Calculated properties

At the PBE level, orthorhombic SnSiGe2 (space group Pmm2) (at p = 2 GPa) shows an a of 4.116 Å, a length of lattice vector b of 4.149 Å, a lattice constant c of 5.853 Å, a volumetric mass density of 4.851 g/cm³, a mean nearest-neighbour distance of 2.492 Å and a shortest Ge–X distance (X in the first shell) of 2.450 Å.

According to PBE, NiAs-type molybdenum mononitride (space group P6_3/mmc) has an a of 2.858 Å, a lattice constant c of 5.678 Å, a volumetric mass density of 9.094 g/cm³ and a mean nearest-neighbour distance of 2.176 Å. As measured, MoN (phase not stated) has a density of 9180 kg/m³.

At the PBE level, KSbP2O8 (space group R-3) shows an a of 4.855 Å, a lattice constant c of 26.17 Å, a volumetric mass density of 3.272 g/cm³ and a mean nearest-neighbour distance of 1.703 Å. As measured, KSbP2O8 (R-3) has a = 4.762, c = 25.409 Å.

According to PBE, trigonal Mg2Hg3Zn3S8 (space group P3m1) ((0001)-plane biaxial strain: -1%) has an a of 3.992 Å, a lattice constant c of 26.75 Å, a volumetric mass density of 4.960 g/cm³, a mean nearest-neighbour distance of 2.432 Å, a shortest Zn–X distance (X in the first shell) of 2.348 Å and a distance from zinc to the furthest atom in its first coordination sphere of 2.423 Å.

According to PBE, MgZnSe2 (space group R-3m) (at 0.5 GPa) has an a of 3.841 Å, a lattice constant c of 18.79 Å, a volumetric mass density of 5.139 g/cm³, a mean nearest-neighbour distance of 2.701 Å, a shortest Mg–X distance (X in the first shell) of 2.744 Å and a distance from magnesium to the furthest atom in its first coordination sphere of 2.744 Å.

At the LDA level, trigonal Al2AsP (space group P3m1) (P3m1 ordering, 17% unlike pairs) shows an a of 3.920 Å, a lattice constant c of 19.20 Å, a volumetric mass density of 3.118 g/cm³ and a mean nearest-neighbour distance of 2.386 Å.

At the PBE level, HgZnSTe (space group Pmm2) shows an a of 4.230 Å, a length of lattice vector b of 4.332 Å, a lattice constant c of 6.108 Å, a volumetric mass density of 6.315 g/cm³, a mean nearest-neighbour distance of 2.539 Å and a shortest Te–X distance (X in the first shell) of 2.653 Å.

According to PBE, Ba2ZrTiO6 (space group Amm2) (+0.5% uniaxial strain along [100]) has an a of 8.208 Å, a length of lattice vector b of 5.924 Å, a lattice constant c of 5.968 Å, a volumetric mass density of 5.833 g/cm³, a mean nearest-neighbour distance of 2.145 Å and a shortest Ti–X distance (X in the first shell) of 1.842 Å.